According to HSE12s, a Ta atom occupying a Ti lattice site in delta′-dititanium nitride (1 in 20) has an electronic DOS in a window of about ±0.4 eV centered on the Fermi energy of 0.348 states/eV per atom.
According to DFT-PBEsol, a Pd atom occupying a Pt lattice site (9-fold site) in As1 Ba1 Pt3 [C2/c] (1 in 18) has an electronic DOS in a window of about ±0.4 eV centered on the Fermi energy of 0.449 states/eV per atom.
At the HISS level, a Zn atom occupying a Ga lattice site in Ga1 Rh1 Ru1 Ta1 [I-4m2] (1 in 8) shows an electronic DOS in a window of about ±0.4 eV centered on the Fermi energy of 0.214 states/eV per atom.
At the hybrid DFT (HSE06) level, a neutral interstitial H atom in Ba2 Bi2 Sn1 [P4/mbm] (30-atom cell) shows an electronic DOS in a window of about ±0.4 eV centered on the Fermi energy of 0.381 states/eV per atom.
At the r2SCAN+rVV10 level, a neutral Pt vacancy in BaPtSi3 [I4mm] (25-atom cell) shows an electronic DOS in a window of about ±0.4 eV centered on the Fermi energy of 0.309 states/eV per atom.
According to hybrid DFT (HSE06), Ag1 Au1 In1 Y1 [Imm2] has an electronic DOS in a window of about ±0.4 eV centered on the Fermi energy of 0.303 states/eV per atom.
At the WC level, an In atom occupying a Ga lattice site (2-fold site) in Fe1 Ga5 [I4/mcm] (1 in 20) shows an electronic DOS in a window of about ±0.4 eV centered on the Fermi energy of 0.611 states/eV per atom.
At the DFT-PBEsol level, a neutral missing Pd atom in As1 B1 Ba2 Pd6 [C2/m] (30-atom cell) shows an electronic DOS in a window of about ±0.4 eV centered on the Fermi energy of 0.491 states/eV per atom.
According to hybrid DFT (HSE06), a Cu atom occupying an Ag lattice site in Ag2 Au1 [I4/mmm] (1 in 18) has an electronic DOS in a window of about ±0.4 eV centered on the Fermi energy of 0.247 states/eV per atom.
According to hybrid DFT (HSE06), Cu3 P2 Y1 [C2/m] has an electronic DOS in a window of about ±0.4 eV centered on the Fermi energy of 0.184 states/eV per atom.
At the r2SCAN+SOC level, a neutral Au vacancy (14-fold site) in Ca4Au3Sb [I4/mmm] (32-atom cell) (remark: doubtful) shows an electronic DOS in a window of about ±0.4 eV centered on the Fermi energy of 0.429 states/eV per atom.
According to DFT (LDA), a neutral Sc antisite on the Al site in Al4 Sc1 Ta1 [F-43m] (24-atom cell) has an electronic DOS in a window of about ±0.4 eV centered on the Fermi energy of 0.467 states/eV per atom.
According to DFT-PBEsol, an Al atom occupying a Ge lattice site in Ge1 Ni3 Pt1 Si3 [R3] (1 in 4) (remark: doubtful: the average over energy may be far from the value at the Fermi level itself, and can even change the other way) has an electronic DOS in a window of about ±0.4 eV centered on the Fermi energy of 0.384 states/eV per atom.
At the r2SCAN+SOC level, a neutral missing Zr atom in B6 Hf1 Zr2 [P-31m] (27-atom cell) shows an electronic DOS in a window of about ±0.4 eV centered on the Fermi energy of 0.174 states/eV per atom.
At the r2SCAN+D3(BJ)-ATM+SOC level, a Cu atom occupying an In lattice site in In1 Pd3 [Pm-3m] (12.5% Cu) shows an electronic DOS in a window of about ±0.4 eV centered on the Fermi energy of 0.760 states/eV per atom.
According to WC, Ca2 Pt1 Sr1 Y1 [P4/mmm] has an electronic DOS in a window of about ±0.4 eV centered on the Fermi energy of 0.727 states/eV per atom.
According to DFT-PBEsol, O6 Os1 Sr3 [P-1] has an electronic DOS in a window of about ±0.4 eV centered on the Fermi energy of 0.390 states/eV per atom, a spin polarization ratio near the Fermi energy of 64.83 % and a largest on-site spin moment of 0.975 Bohr magnetons.
At the MN15-L level, Ge1 Nb3 Si2 Zr3 [P-62m] shows an electronic DOS in a window of about ±0.4 eV centered on the Fermi energy of 0.612 states/eV per atom.
According to DFT-PBEsol, an As atom occupying an Al lattice site (site 3 of 3) in Al5 W1 [P6322] (10% As) has an electronic DOS in a window of about ±0.4 eV centered on the Fermi energy of 0.310 states/eV per atom.
According to DFT (LDA), In1 Se3 Sn1 [P-1] (remark: doubtful: the average over energy may be far from the value at the Fermi level itself, and can even change the other way) has an electronic DOS in a window of about ±0.4 eV centered on the Fermi energy of 0.224 states/eV per atom.
According to r2SCAN+SOC, a neutral La antisite on the Al site (site 1 of 3) in Ag1 Al4 Cu3 La2 [P-4m2] (30-atom cell) has an electronic DOS in a window of about ±0.4 eV centered on the Fermi energy of 0.573 states/eV per atom.
At the DFT (LDA) level, Au1 Hf1 Ni4 [F-43m] shows an electronic DOS in a window of about ±0.4 eV centered on the Fermi energy of 0.747 states/eV per atom.
At the hybrid DFT (HSE06) level, a neutral missing Zr atom in C3 Nb3 Zr1 [R3m] (28-atom cell) shows an electronic DOS in a window of about ±0.4 eV centered on the Fermi energy of 0.430 states/eV per atom.
According to PBEsol+D3(BJ), a Sb atom occupying a P lattice site (site 3 of 3) in Ag1 Ca2 Cu3 P4 [P-4m2] (25% Sb) has an electronic DOS in a window of about ±0.4 eV centered on the Fermi energy of 0.304 states/eV per atom.
At the DFT-PBEsol level, a neutral missing Al atom (site 2 of 3) in Al4 In1 Sr2 Zn3 [P-4m2] (30-atom cell) shows an electronic DOS in a window of about ±0.4 eV centered on the Fermi energy of 0.380 states/eV per atom.
According to DFT (r2SCAN), the (100) surface of Y3ZnN [Cmcm] (7.0 Å film) has an electronic DOS in a window of about ±0.4 eV centered on the Fermi energy of 0.592 states/eV per atom.
According to DFT (r2SCAN), Fe3PdNi6 [P21/m] has an electronic DOS in a window of about ±0.4 eV centered on the Fermi energy of 0.752 states/eV per atom, a spin polarization ratio near the Fermi energy of -63.47 % and a largest on-site spin moment of 3.148 Bohr magnetons.
According to r2SCAN+SOC, an As atom occupying a Ge lattice site in Ba1 Ge2 Rh3 [Imma] (1 in 12) has an electronic DOS in a window of about ±0.4 eV centered on the Fermi energy of 0.366 states/eV per atom.
At the AM05 level, Mn5Si3-type Y5Si3 shows an electronic DOS in a window of about ±0.4 eV centered on the Fermi energy of 0.683 states/eV per atom.
According to MS-B86bl, a neutral Rh antisite on the Cu site in Cu4 Rh1 Sc1 [F-43m] (24-atom cell) has an electronic DOS in a window of about ±0.4 eV centered on the Fermi energy of 0.553 states/eV per atom.
According to DFT-PBEsol, Co1 Pt1 [P-1] has an electronic DOS in a window of about ±0.4 eV centered on the Fermi energy of 1.125 states/eV per atom, a spin polarization ratio near the Fermi energy of -52.54 % and a largest on-site spin moment of 1.867 Bohr magnetons. In experiments on Co1 Pt1 (P4/mmm), the ordered moment is 1.7 μB (for Co, on a powder).
According to DFT-PBEsol, Hf substituting for Sr in Sr4YSe5 [I4/m] (1 in 16) has an electronic DOS in a window of about ±0.4 eV centered on the Fermi energy of 0.258 states/eV per atom.